Calculated properties

Sb2Se2Te, two-dimensional crystal | PBE | length of lattice vector a 4.145 angstrom | ⟨dNN⟩ 2.893 angstrom | separation of the outermost nuclei along the surface normal 7.160 angstrom | mean separation ⟨d⟩ between antimony and its 6 closest neighbors 2.997 angstrom
C2Si (P3m1), substitutional Ga on the C site (Ga(C)) (site 4 of 4), 6.25% Ga substitution | r²SCAN | length of lattice vector a 2.959 angstrom | length of lattice vector c 7.446 angstrom | average nearest-neighbor distance at the doped site 1.856 angstrom | relative variation of the volume per atom 5.822 %
CdZn2O3 (Cm) | mBJ | calculated maximum bandgap in the neighbourhood of the Fermi energy 2.002 eV | calculated energy gap between occupied and unoccupied states 2.002 eV
orthorhombic MgSiN2 (Pna21), (100) surface, 13.2 Å film | r²SCAN (remark: doubtful: it includes the strain energy of another functional's geometry) | surface energy 2.11 J/m2
As2S3 (P2_1/c), two-dimensional crystal, 2-layer slab | PBEsol | electron affinity (EA) 4.13 eV
PbCdNa2 (F-43m) | r²SCAN | average DOS within approximately ±0.4 eV of the Fermi level 0.142 states/eV per atom
TaHfS3Se (P3m1), substitutional Nb on the Hf site (Nb(Hf)), on 1 of 4 sublattice sites | r2SCAN+rVV10 | average DOS within approximately ±0.4 eV of the Fermi level 0.399 states/eV per atom
Sn2SiGeO8 (Immm) | HSE06 | calculated bandgap energy 2.99 eV
GaAu, (001) thin film, thickness ≈ 10 Å, Sn substituted for the outermost Ga | PBE | ⟨dNN⟩ 2.669 angstrom | separation of the outermost nuclei along the surface normal 9.322 angstrom | distance from a substituted site to the nearest host atom in the film 2.856 angstrom
wurtzite AlP, neutral P self-interstitial (P(i)), Al-rich environment, 36 atoms per supercell | r²SCAN (remark: doubtful: it includes the strain energy of another functional's geometry) | formation enthalpy 4.95 eV
CuAuSb (Pmm2), (010) facet, thickness t = 10.5 Å | PBEsol | work function φ 4.62 eV
TaPb2YO6 (Amm2), (010) facet, thickness t = 9.3 Å | PBE | ⟨dNN⟩ 2.061 angstrom | slab thickness between the outermost nuclei 8.581 angstrom | shortest interatomic distance 1.787 angstrom
GaInPSb (R3m), (11-20) facet, thickness t = 4.3 Å | PBEsol | ionization potential 5.15 eV
Co3Fe (P2/m) | LDA | magnetic moment 1.85 μB/atom
cubic BaSnO3 (Pm-3m) | HSE06@PBE | calculated maximum bandgap in the neighbourhood of the Fermi energy 2.502 eV | calculated energy gap between occupied and unoccupied states 2.502 eV [experimental value: band gap 2.99 eV (cubic perovskite, single crystal, 300 K, optical absorption)]
Ge2Sc2Se5 (P-3m1), two-dimensional crystal, 2-layer slab | rev-vdW-DF2 | electron affinity (EA) 5.09 eV
Si3CGe2 (P3m1), (11-20) facet, thickness t = 7.3 Å | SevenNet-l3i5 (machine-learned potential) | surface energy 0.53 J/m2
Au6Ag (C2/m) | PET-OMAD-S (machine-learned potential) (remark: without LO-TO splitting) | top zone-centre optical mode 144 1/cm
NbW2MoS8 (P3m1), neutral S vacancy (site 3 of 8), 36-atom cell, from the pure elements | PBE+D3(BJ) | formation enthalpy 2.92 eV
Pb3STe2 (I4/mmm), (100) surface, 4.5 Å film | r²SCAN | ionization potential 4.89 eV
ordered Hf0.5Ti0.5Ga2 (I-4m2) | PBE | length of lattice vector a 4.016 angstrom | length of lattice vector c 25.08 angstrom
Si6C5Ge (P1), substitutional B on the C site (B(C)) (site 3 of 5), on 1 of 10 sublattice sites | PBEsol (remark: doubtful: it includes the strain energy of another functional's geometry) | energy of substitution 0.08 eV
AlIn2As2Sb (Imm2), (100) facet, thickness t = 6.5 Å | PBE+D3 | calculated bandgap energy 0.32 eV
TiO2 (C222_1), substitutional H on the O site (H(O)) (site 3 of 3), on 1 of 24 sublattice sites | PBE | energy of substitution 5.35 eV
S (C2) | PBE+D3(BJ) | compression modulus 16 GPa [experimental value: S (orthorhombic, Fddd): bulk modulus 7.7 GPa]
KSbS2 (C2/c), (001) facet, thickness t = 11.9 Å | HSE06@PBE | calculated minimum vertical band gap 2.162 eV [experimental value: bulk KSbS2 (C2/c): band gap 1.67 eV (polycrystal, 300 K, database entry flagged as not calculated)]
beta-GaLiO2 | r2SCAN+rVV10 | calculated bandgap energy 3.83 eV [experimental value: band gap 5.2 eV]
Al3CuCoIr (P4mm), substitutional Cd on the Al site (Cd(Al)) (next to 4 Cu and 4 Ir), on 1 of 12 sublattice sites | r²SCAN | average DOS within approximately ±0.4 eV of the Fermi level 0.236 states/eV per atom | spin polarization near EF 3.07 % | total spin moment per cell 2.065 μB | largest single-site spin moment (m_max) 0.729 μB
NbMoSSe3 (P3m1), I substituting for Se (site 1 of 3), 1 in 12 | PBE+D2 (remark: doubtful: it includes the strain energy of another functional's geometry) | energy of substitution 0.55 eV
pyrite PdSe2, substitutional Ag on the Pd site (Ag(Pd)), on 1 of 8 sublattice sites | PBEsol | average DOS within approximately ±0.4 eV of the Fermi level 0.549 states/eV per atom
MoP (P-6m2), (11-20) facet, thickness t = 4.9 Å | optB88-vdW | work function φ 4.98 eV
SnGeSSe3 (P3m1), Bi substituting for Sn, under -1.6% of biaxial strain in the (0001) plane, 1 in 4 | PBE+D3(BJ) | energy of substitution 1.24 eV